ScCu2Al (Fm-3m) / r²SCAN / volume 15 Å³/atom
tetragonal Zr2CuSb3 (P-4m2, no. 115) / LAK / volume 23 Å³/atom; vs expt.: volume = 22.51 Å³/atom (diffraction)